Simulation summary

WMo3Se6Te2 (P3m1), I(Te) defect (site 1 of 2), 1 in 6 / PBE+D3(BJ) / lattice constant a 3.329 Å / lattice constant c 26.03 Å / mean distance from the doped site to its 3 nearest neighbours 2.753 Å / change in volume per atom -0.054 %
InAlN2 (Cm), Sb(N) defect (site 2 of 6), 1 in 18 / PBE / lattice constant a 11.32 Å / lattice constant b 3.395 Å / lattice constant c 9.643 Å / mean distance from the doped site to its 4 nearest neighbours 2.481 Å / change in volume per atom 6.269 %
α′-CoFe / PBE / lattice constant a 2.850 Å / density 8.232 g/cm³ / mean distance to the nearest neighbour 2.468 Å / shortest distance between two atoms 2.468 Å [measured: a = 2.86 Å (wairauite), density = 8.2 g/cm³ (wairauite)]
SnSiC2 (P3m1) / PBE / lattice constant a 3.349 Å / lattice constant c 16.51 Å
InAl3N3As (P3m1), Zn(In) defect, under +3% of biaxial strain in the (0001) plane (on the ordered crystal's own axes), 1 in 4 / PBEsol / lattice constant a 3.481 Å / lattice constant c 11.07 Å / mean distance from the doped site to its 4 nearest neighbours 2.070 Å / change in volume per atom -1.449 %
anti-CdCl2-type Cs2O / r2SCAN / lattice constant a 4.189 Å / lattice constant c 20.26 Å / density 4.560 g/cm³ / mean distance to the nearest neighbour 2.851 Å / shortest distance between two atoms 2.851 Å [measured: a = 4.256, c = 18.99 Å (anti-CdCl2 type, single crystal, single-crystal X-ray diffraction), density = 4.65 g/cm³]
GeTiO4 (P-421m) / r2SCAN / lattice constant a 4.496 Å / lattice constant c 5.884 Å
MoReS4 (Pm) / PBE+D3(BJ) / lattice constant a 5.464 Å / lattice constant b 3.114 Å / lattice constant c 6.272 Å / density 6.672 g/cm³ / mean distance to the nearest neighbour 2.386 Å / β of the conventional cell 106.8 °
MgZnCl4 (P-4m2), Se substituting for Cl (next to 2 Zn), 6.25% Se / r2SCAN+D3(BJ) / lattice constant a 3.766 Å / lattice constant c 10.52 Å / mean distance from the doped site to its 2 nearest neighbours 2.392 Å / change in volume per atom 1.324 %
Ga3AsBi2 (Imm2) / PBEsol / lattice constant a 4.314 Å / lattice constant b 12.96 Å / lattice constant c 6.114 Å / density 6.819 g/cm³ / mean distance to the nearest neighbour 2.562 Å / shortest distance between two atoms 2.472 Å
zincblende ZnS / PBEsol / lattice constant a 5.351 Å / density 4.224 g/cm³ / mean distance to the nearest neighbour 2.317 Å / shortest distance between two atoms 2.317 Å [measured: a = 5.41 Å (quoted from Landolt-Börnstein), density = 4.08 g/cm³ (zincblende, theoretical (fully dense))]
HfZr2CN2 (P-3m1) / PBEsol / lattice constant a 3.238 Å / lattice constant c 7.925 Å
GaS, Se(S) defect in a sheet, 1 in 18 / PBEsol / lattice constant a 3.604 Å / height between the outermost atoms 4.803 Å / mean distance from the doped site to its 3 nearest neighbours 2.452 Å / change in area per atom 0.510 %
Mg4ZnO5 (I4/m) / PBEsol / lattice constant a 6.678 Å / lattice constant c 4.221 Å
As2Sb2Se3Te3 (P-1) / PBE+D3(BJ) / lattice constant a 4.034 Å / lattice constant b 7.012 Å / lattice constant c 9.807 Å / density 6.242 g/cm³ / mean distance to the nearest neighbour 2.760 Å / mean distance from Se to its 3 nearest neighbours 2.796 Å
HfTiN2 (C2/m) / PBEsol / lattice constant a 10.22 Å / lattice constant b 3.089 Å / lattice constant c 5.365 Å / β of the conventional cell 99.92 °
SnSSe (P3m1), Sb(Sn) defect (next to 6 S), 1 in 8 / PBE+D3(BJ) / lattice constant a 3.759 Å / lattice constant c 11.76 Å / mean distance from the doped site to its 6 nearest neighbours 2.663 Å / change in volume per atom -0.050 %
ZnAl2Se2Te2 (C2) / PBEsol / lattice constant a 8.060 Å / lattice constant b 11.21 Å / lattice constant c 5.785 Å / β of the conventional cell 133.9 °
Hf4Al2CN (P-3m1) / PBEsol / lattice constant a 3.204 Å / lattice constant c 14.22 Å
MgV2O6 (C2/m) / PBEsol / lattice constant a 9.869 Å / lattice constant b 3.460 Å / lattice constant c 7.013 Å / density 3.111 g/cm³ / mean distance to the nearest neighbour 1.735 Å / β of the conventional cell 97.96 ° [measured: a = 9.279, b = 3.502, c = 6.731 Å (powder, X-ray diffraction, on the paper's own axes)]
Mg3S2Se (P31m) / PBEsol / lattice constant a 7.082 Å / lattice constant c 6.538 Å / density 2.526 g/cm³ / mean distance to the nearest neighbour 2.462 Å / mean distance from Se to its 4 nearest neighbours 2.553 Å
Si3GeSn2 (Imm2), Co substituting for Si (next to 4 Sn), 1 in 15 / PBEsol / lattice constant a 4.050 Å / lattice constant b 4.069 Å / lattice constant c 17.87 Å / mean distance from the doped site to its 4 nearest neighbours 2.420 Å / change in volume per atom -1.252 %
Pd4Ni2Ge3 (Amm2) / r2SCAN / lattice constant a 3.555 Å / lattice constant b 10.90 Å / lattice constant c 6.498 Å
Hf2TiCN2 (P3m1), B substituting for C, 1 in 4 / r2SCAN / lattice constant a 3.186 Å / lattice constant c 7.718 Å / mean distance from the doped site to its 6 nearest neighbours 2.232 Å / change in volume per atom 0.981 %